First-principles data

Compound & Symmetry & System & Method & Remark & Result & observed \\
\hline
silver cyanide & #160 & -0.5% biaxial strain in the (11-20) plane & mTASK & - & directionally averaged hole effective mass (harmonic mean) 1.859 m_0 & - \\
B$_2$CoFe & #26 & - & GGA-PBEsol & - & calculated bandgap energy 0.0 eV & - \\
Co$_6$PtRh & #187 & - & r2SCAN+rVV10 & - & heat of formation -0.1 eV atom⁻¹ & - \\
KOsOCl4 & C2/m & +0.8% uniaxial strain along [010] & r2SCAN+D3(BJ) & doubtful: the k-mesh, or the interpolation on it, may be too coarse & total magnetic moment per atom 0.1 Bohr magnetons per atom & - \\
M'-lutetium tantalate & #13 & - & r2SCAN meta-GGA & - & directionally averaged hole effective mass (harmonic mean) 2.019 m_0; median optical excitation energy 9.289 eV & - \\
Pt$_6$SnTi & #123 & - & HSE06 hybrid DFT & - & lowest optical phonon frequency at Γ (imaginary shown as negative) 66.75 cm⁻¹ & - \\
HfVSb & I4/mmm & -0.5% biaxial strain in the (110) plane & PBEsol+DMFT & - & largest persistent d-electron local moment in the paramagnet 0.238 Bohr magnetons; largest instantaneous d-shell magnetic moment 1.844 Bohr magnetons; effective mass enhancement 1.220 & - \\
AlCo$_2$Ta & #225 & -2% biaxial strain in the (110) plane & r2SCAN+SOC & - & DOS near E$_F$ (about ±0.2 eV) 0.205 states/eV per atom; largest on-site spin moment 1.132 Bohr magnetons; largest absolute orbital contribution to an atom's magnetic moment 0.045 Bohr magnetons & unstrained AlCo2Ta (Fm-3m): ordered moment = 0.75 μB (for Co) \\
MnAu6Ag2 & C2/m & - & DFT-LDA & doubtful: it includes the strain energy of another functional's geometry & heat of formation 0.0 eV atom⁻¹ & - \\
CrFeGaRu & #216 & on the lattice of CrRuFeAl & r2SCAN meta-GGA & - & average nearest-neighbor distance 2.538 Å; average distance from the Ga site to its 8 nearest neighbors 2.538 Å & - \\
Li$_2$SnTe$_3$ & #44 & - & GGA-PBEsol & - & lowest optical phonon frequency at Γ (imaginary shown as negative) 19.06 cm⁻¹ & - \\
Au$_8$MgZn$_2$ & #12 & - & HSE06 hybrid DFT & - & mean atomic volume 17 A^3/atom & - \\
zincblende gallium nitride & #216 & -0.8% uniaxial strain along [110] & mTASK & - & CBM effective mass 0.17 m_0 & unstrained GaN (zincblende, F-43m): electron mass = 0.15 m_e \\
Na2LiFeH6 & P-3m1 & spins up-up-down & DFT-LDA & doubtful: the smearing may have much effect on the result & energy relative to the FM-initialized state 0.917 meV per Fe atom & - \\
NiOZr$_3$ & #63 & -1% uniaxial strain along [100] & EV93 & - & DOS near E$_F$ (about ±0.2 eV) 0.702 states/eV per atom & - \\
SnReS4 & C2/m, no. 12 & - & rVV10 & - & DOS near E$_F$ (about ±0.2 eV) 0.642 states/eV per atom; degree of spin polarisation around E$_F$ 42.74 %; largest on-site spin moment 0.661 Bohr magnetons & - \\
HfNiSi$_3$ & #10 & - & AM05 & - & DOS near E$_F$ (about ±0.2 eV) 0.185 states/eV per atom & - \\
Ag4InGa & Cmcm & -1.5% biaxial strain in the (100) plane & GGA-PBEsol & - & mean atomic volume 17 A^3/atom & - \\
Cu$_2$O$_3$S & #14 & - & r2SCAN meta-GGA & - & unit cell dimension a 4.244 Å; lattice parameter b 7.283 Å; lattice constant c 9.475 Å; ρ 5.022 g cm⁻³; average nearest-neighbor distance 1.708 Å; β (conventional cell) 110.7 ° & - \\
Co$_4$Rh & #87 & - & GGA-PBEsol & - & unit cell dimension a 5.618 Å; lattice constant c 3.548 Å; ρ 10.04 g cm⁻³; average nearest-neighbor distance 2.455 Å & - \\
N$_4$NbRuTi$_2$ & #160 & - & GGA-PBEsol & - & heat of formation -1.2 eV atom⁻¹ & - \\
D022 Pt$_3$V & #139 & - & r2SCAN meta-GGA & - & total magnetic moment per atom 0.3 Bohr magnetons per atom & saturation moment per atom = 0.025 μB (4.2 K, high-field magnetization to 150 kOe) \\
SiTi$_2$ & #140 & - & DFT-LDA & - & DOS near E$_F$ (about ±0.2 eV) 0.537 states/eV per atom & - \\
SSb$_3$Y$_4$ & #25 & - & MACE-MPA-0 (machine-learned potential) & - & mean atomic volume 29 A^3/atom & - \\
Na12Li2Mn2O9 & P-3 & - & r2SCAN meta-GGA & - & total magnetic moment per atom 0.4 Bohr magnetons per atom & - \\
ordered Sn$_{0.125}$Ge$_{0.25}$Si$_{0.625}$ & #25 & - & HSE06 hybrid DFT & - & calculated bandgap energy 0.9 eV & - \\
Co$_4$Ga$_2$NiRh & #166 & - & SevenNet-l3i5 (machine-learned potential) & - & mean atomic volume 12 A^3/atom & - \\
Ca$_2$CN$_2$H$_2$ & #164 & - & AM05 & - & CBM effective mass 0.78 m_0 & - \\
ordered Sn$_{0.5}$Ge$_{0.5}$S$_2$ & #112 & on the lattice of SnGeSe4 & HSE06 hybrid DFT & - & calculated bandgap energy 2.3 eV & - \\
L12 AgCu$_3$ & - & - & SevenNet-l3i5 (machine-learned potential) & without LO-TO splitting & highest-frequency Γ mode without LO–TO splitting 214 cm⁻¹ & - \\
Pt5TiGe3 & Amm2 & - & PBEsol+DMFT & - & calculated bandgap energy 0.0 eV & - \\
BaNi$_3$ & #166 & +3% biaxial strain in the (0001) plane, other dimensions held & GGA-PBEsol & - & DOS near E$_F$ (about ±0.2 eV) 1.085 states/eV per atom; Fermi velocity averaged over the Fermi surface 2.418 10⁵ m/s; E$_{strained}$ − E$_{unstrained}$ 25.80 meV/atom; avg. in-plane stress (+ = tension) 6.917 GPa & - \\